{"formula": "cubic BN", "xc": "HSE06", "theoretical minimum direct band gap [eV]": 10.53, "measured": "BN (hexagonal (h-BN), P63/mmc): smallest direct gap = 6.4 eV (film, 300 K, photocurrent spectroscopy)"}
{"formula": "MgZn5S3Se3", "sg": "Pm", "xc": "HSEsol", "theoretical minimum direct band gap [eV]": 2.681}
{"formula": "Mg2Zn3O5", "sg": "Imm2", "xc": "PBEsol", "theoretical minimum direct band gap [eV]": 1.356, "measured": "Zn0.6Mg0.4O (alloy, wurtzite, P63mc): optical gap = 4.35 eV (film, 298 K, approximate, excitonic absorption edge, barrier layers, optical transmittance)"}
{"formula": "HgP2", "sg": "P21/c", "case": "constrained to the ZnP2 lattice", "xc": "HSE06", "theoretical minimum direct band gap [eV]": 1.382}
{"formula": "GeSi4C5", "sg": "I-4m2", "xc": "LAK", "theoretical minimum direct band gap [eV]": 2.397}
{"formula": "CuPt-ordered Ga2PAs", "sg": "R3m", "xc": "HSE06@PBE", "theoretical minimum direct band gap [eV]": 1.803, "measured": "GaP0.5As0.5 (alloy, F-43m): smallest direct gap = 2.04 eV (polycrystal, 1e+17 carriers per cm³, 300 K, electroreflectance)"}
{"formula": "Li7TaO6", "sg": "R3", "case": "-0.5% strain applied along the [0001] axis", "xc": "LDA", "theoretical minimum direct band gap [eV]": 4.720}
{"formula": "GeBi2As2I2", "sg": "R-3m", "xc": "HSE06", "theoretical minimum direct band gap [eV]": 0.449}
{"formula": "PbZrS3", "sg": "Pnma", "xc": "HSE06@PBE", "theoretical minimum direct band gap [eV]": 2.346}
{"formula": "AuI", "sg": "P42/ncm", "xc": "PBE+D3(BJ)", "theoretical minimum direct band gap [eV]": 1.659}
{"formula": "α-NaOH", "sg": "Cmcm", "xc": "GW (G0W0 from PBE)", "theoretical minimum direct band gap [eV]": 6.015}
{"formula": "HfF2Cl2", "sg": "Cmmm", "xc": "HSE06@PBE", "theoretical minimum direct band gap [eV]": 4.955}